First-principles data

We ran LDA on Ta2Nb2C3Si in R3m, no. 160 and found that its heat of formation is -0.6 eV/atom.
We ran PBE on Hf2Zr3NbN6 in P3m1, no. 156 (remark: doubtful: it includes the strain energy of another functional's geometry) and found that its heat of formation is -1.6 eV/atom.
We ran PBEsol on Ti2NbCo8Cu in Pmm2, no. 25 and found that its heat of formation is -0.2 eV/atom.
We ran LDA on Cr4AlSnC2 in P-6m2 (remark: doubtful: it includes the strain energy of another functional's geometry) and found that its heat of formation is -0.1 eV/atom.
When GaAlPSb in P3m1, no. 156 is calculated with WC, the heat of formation is -0.2 eV/atom.
We ran MACE-MPA-0 (machine-learned potential) on HfZrGe2O8 in P2, no. 3 and found that its heat of formation is -2.6 eV/atom.
When TaMoSTe3 in P3m1, no. 156 is calculated with rVV10, the heat of formation is -0.3 eV/atom.
We ran PBEsol on ordered Ge0.2Si0.8C in Imm2, no. 44 and found that its heat of formation is -0.1 eV/atom.
We ran PBE on Pb2CGe in P-4m2, no. 115 and found that its heat of formation is 1.0 eV/atom.
We ran r2SCAN on CrP in P63/mmc (remark: doubtful: a missing or small moment may come from starting with too little spin, or none) and found that its heat of formation is -0.4 eV/atom. Experiment gives CrP (Pnma) a formation enthalpy of -124.2 kJ/mol (298.15 K, chemical vapour transport equilibria).
When rhombohedral BiAlO3 is calculated with r2SCAN (remark: doubtful: it includes the strain energy of another functional's geometry), the heat of formation is -2.3 eV/atom.
When V5CoAs3 in P6_3/mcm, no. 193 is calculated with PBE, the heat of formation is -0.3 eV/atom.